First-principles data

Q: What does GGA-PBEsol give for monoclinic BiKO$_2$ [No. 15]?
A: The atomic volume is 18.8 Å3/atom.
When it is measured, the volume is 18.92 Å³/atom (diffraction).

Q: What does HSE give for SrInGaTe4 [I-4]?
A: The calculated bandgap energy is 2.04 eV.

Q: What does r²SCAN give for trigonal RuB$_8$O$_6$ [No. 147]?
A: The volumetric mass density is 2.77 g/cc, the energy above the convex hull of competing phases is 556 meV atom⁻¹, the E$_{coh}$ is 6.09 eV atom⁻¹ and the electronic density of states at the Fermi level N(E$_F$) is 0.05 per eV per atom.

Q: What does r2SCAN+D4 give for NO3Br [P21/m]?
A: The atomic volume is 17.6 Å3/atom.

Task: estimate the HSE result for Rb3NbTe4 [P-421c].
Answer: calculated E$_g$^dir 1.82 eV and calculated electronic band gap E$_g$ with SOC included 1.64 eV

Q: What does r²SCAN give for monoclinic CeBa$_2$Li$_2$O$_5$ [No. 12]?
A: The mean κ$_{lat}$ at 300 K with no phonon–isotope scattering (r2SCAN phonon BTE) is 3.65 W/(m·K) and the fractional four-phonon contribution to the inverse lifetime of heat-carrying phonons at 300 K from Boltzmann transport theory at the r2SCAN level is 9 %.

Q: What does r²SCAN give for hexagonal PbNiLa [No. 187]?
A: The formation enthalpy is -0.45 eV atom⁻¹.

Q: What does r²SCAN give for tetragonal Ag$_2$YSi$_2$ [No. 139]?
A: The magnetic moment per atom is 0.00 μB per atom.

Q: What does r²SCAN give for trigonal AlBeScSi$_2$ [No. 156]?
A: The formation enthalpy is -0.26 eV atom⁻¹.

Task: estimate the the learned potential PET-MAD, at its own relaxed structure and not DFT's result for PaTaC2 [R-3m].
Answer: V$_0$ (MLIP-relaxed structure) 13.55 Å3/atom, ML-potential energy of formation for structures optimised with the same potential -0.783 eV atom⁻¹ and ΔE$_{MLIP}$ vs. competing phases (all phases MLIP-relaxed) 49 meV atom⁻¹

Q: What does r2SCAN with spin-orbit coupling give for Cd3In2Te6 [Cm]?
A: The uniaxial spin fraction at the CB edge (r2SCAN) is 59 %, the conduction-band-edge spin splitting calculated with r²SCAN is 12 meV, the proportion of spin along one axis at the top of the valence band (r2SCAN meta-GGA) is 55 %, the valence-band-edge spin splitting calculated with r²SCAN is 0.000 meV and the Rashba parameter at the conduction band minimum (r2SCAN) is 0.73 eV Å.

Task: estimate the r2SCAN+rVV10 result for PrPd2Hg4Tl3 [I4/mmm] (remark: 4f moments left out).
Answer: magnetic moment per atom 0.00 μB per atom

Q: What does HSE give for CuCdGeSi2As5 [P1]?
A: The calculated E$_g$^dir is 0.89 eV and the volumetric mass density is 5.04 g/cc.

Task: estimate the PBEsol, quasi-harmonic to first order result for cubic HoAs [No. 225].
Answer: mean linear CTE (300–1000 K, PBEsol) 10.0 ×10⁻⁶ K⁻¹, direction-averaged linear CTE at 300 K from PBEsol 9.8 ×10⁻⁶ K⁻¹ and average Grüneisen parameter at 300 K (PBEsol) 1.44

Task: estimate the r²SCAN result for triclinic SnPO$_3$F [No. 1].
Answer: volumetric mass density 3.54 g/cc and E$_{coh}$ 4.89 eV atom⁻¹

Q: What does LDA give for rhombohedral Al$_3$AcS$_6$ [No. 146]?
A: The TDDFT absorption depth at 30.4 nm is 188.5 nm, the TDDFT absorption depth at 58.4 nm is 12.7 nm, the TDDFT reflectance at 30.4 nm is 0.29 %, the TDDFT reflectance at 58.4 nm is 9.4 % and the absorption length ratio L$_{abs}$(30.4 nm)/L$_{abs}$(58.4 nm) is 14.8.

Task: estimate the the Bethe-Salpeter equation (on r2SCAN's bands) result for ReNCl4 [I4].
Answer: total oscillator strength of the lowest bright exciton 3.38 per nm³, singlet–triplet energy gap ΔE$_{ST}$ 477.3 meV, BSE binding energy of the lowest singlet exciton 0.849 eV and E(first bright exciton) − E(S$_1$) 357 meV

Q: What does r²SCAN give for tetragonal LuLiS$_2$ [No. 141]?
A: The magnetic moment per atom is 0.00 μB per atom.

Task: estimate the r²SCAN result for orthorhombic Ga$_3$S$_4$ [No. 58].
Answer: electronic contribution to the dielectric constant 5.68, lowest optical phonon frequency ω$_{opt}$(Γ) 18 1/cm and highest Γ-point phonon frequency including LO–TO splitting 444 1/cm

Q: What does r²SCAN give for tetragonal Pb$_2$MgCa [No. 123]?
A: The magnetic moment per atom is 0.00 μB per atom.

Task: estimate the r²SCAN result for orthorhombic ordered Hg$_{0.5}$Zn$_{0.5}$I$_2$ [No. 50].
Answer: hole effective mass in the heaviest direction 1.72 mₑ, VB1–VB2 splitting at the VBM 0.02 eV, smallest vertical gap to the next band up among states near the conduction band edge 0.54 eV, minimum VB1–VB2 splitting over states near the VBM 0.00 eV, energy of the lowest opposite-spin conduction state above the conduction band minimum 0.00 eV and absolute VBM offset between spin channels 0.00 eV

Q: What does r2SCAN+rVV10 give for monoclinic NbOCl$_2$ [No. 5]?
A: The largest e$_{33}$ over all crystal orientations is 5.51 C/m², the piezoelectric charge coefficient d$_{33}$ along the direction of its maximum is 30.4 pC/N, the maximum longitudinal piezoelectric voltage coefficient is 88.7 mV m/N, the maximum shear-mode piezoelectric charge coefficient is 31.0 pC/N, the piezoelectric d coefficient for hydrostatic loading is 16.7 pC/N and the maximum electromechanical coupling coefficient k_t² is 48.3 %.

Task: estimate the HSE result for orthorhombic BiAgSCl$_2$ [No. 63].
Answer: magnetic moment per atom 0.00 μB per atom

Task: estimate the r2SCAN, of the electrons alone, at long wavelengths result for cubic LuTlRb$_2$F$_6$ [No. 225].
Answer: real part of the refractive index 1.515 and double refraction 0.000